First-principles data

Formula  Space group  System  experimental value  Functional  Remark  Result
HfO2  P42/nmc  +1% biaxial strain in the (001) plane  -  PET-OMat-S (machine-learned potential)  -  lowest zone-centre optic mode frequency (negative when imaginary) 21.07 1/cm
NbVO5  Pnma  -  -  PBE+U  -  total magnetic moment per atom 0.00 μ_B/atom
AuAl  R-3m  -  -  LDA  -  volume 16.1 A^3/atom
PtCu3  Pm-3m  -  -  PBEsol  -  electronic DOS in a window of about ±0.2 eV centered on the Fermi energy 0.444 states/eV per atom
KMnO2  I-42d  -  -  PBE  -  volume 15.1 A^3/atom
KLiH2S2  P-4m2  -  -  r²SCAN  -  average electron effective mass 0.53 mₑ
YSc2In3N6  Cm  -  -  r²SCAN  doubtful  average electron effective mass 0.22 mₑ
PtHg2  P4/mmm  -  -  r²SCAN  -  electronic DOS in a window of about ±0.2 eV centered on the Fermi energy 0.322 states/eV per atom; average band velocity magnitude at E_F 9.559 10⁵ m/s
Sr2CaMoO6  Fm-3m  -  -  PBEsol  -  lowest zone-centre optic mode frequency (negative when imaginary) -184.0 1/cm
Sb2Te3  -  sheet  -  revPBE+D3(BJ)  -  valence band maximum below the vacuum level 4.83 eV
spinel LiTi2O4  Fd-3m  +0.75% biaxial strain in the (001) plane  -  GFN1-xTB (tight binding)  -  electronic DOS in a window of about ±0.4 eV centered on the Fermi energy 0.504 states/eV per atom; strain-induced change in total energy 0.482 meV per atom; mean in-plane stress (negative in compression) 1.168 GPa
Gd2O3  P-3m1  using the La2O3 cell parameters  -  PBEsol  -  total magnetic moment per atom 2.80 μ_B/atom
K2BaSi4  Ima2  -0.75% (001) biaxial strain  -  CHGNet 0.3.0 (machine-learned potential)  doubtful: it relaxed to a cell whose proportions differ from the given one's by over 8%  volume 30.1 A^3/atom
alpha-PbO2-type SnO2  Pbcn  -  SnO2 (Pbcn): band gap = 3.74 eV (film, optical transmission)  PBE+rVV10L  -  computed band gap 1.30 eV
CrFePtPd  Pmm2  [001]–[010] shear strain: +3.38%  -  PBEsol  -  electronic DOS in a window of about ±0.4 eV centered on the Fermi energy 0.952 states/eV per atom; max. atomic spin moment m_s 2.812 μ_B; strain-induced change in total energy 6.732 meV per atom; shear component of the stress tensor 4.732 GPa
CoNiB  Fmmm  -  -  revTPSS  -  electronic DOS in a window of about ±0.2 eV centered on the Fermi energy 0.799 states/eV per atom; spin polarization P close to the Fermi level -25.47 %; max. atomic spin moment m_s 0.743 μ_B
pyrite-type MgF2  -  -  -  LDA  doubtful: it includes the strain energy of another functional's geometry  ΔE relative to Imma -215.3 meV per atom
Mg2ScV  Pmmm  ferromagnetic configuration  -  PBE  -  a 3.877 Å; length of lattice vector b 4.434 Å; cell length c 4.813 Å; mass per unit volume 2.900 g/cm3; average distance from each atom to its closest neighbor 2.945 Å
Hf8CN3  C222  under 4 GPa  -  PBEsol  -  volume 15.1 A^3/atom
Ga2In2AsSb3  Pm  (100) plane strained biaxially by -3%, remaining dimensions unchanged  -  rSCAN  doubtful: the gap is so narrow that the bands may be crossed or inverted  computed minimum direct band gap 0.093 eV
InBNAs  P-6m2  -  -  PET-OMat-S+D3(BJ) (machine-learned potential)  without LO-TO splitting  highest optical phonon frequency at Γ 693 1/cm
Ca2SbI  P3m1  -  -  PBEsol  -  enthalpy of formation -1.30 eV per atom
CdZnGe4O10  Amm2  -1.6% biaxial strain in the (001) plane  -  PBEsol  -  volume 11.2 A^3/atom
ScGaN2  P3m1  under 5 GPa  -  PET-OMat-S (machine-learned potential)  -  B_0 163 GPa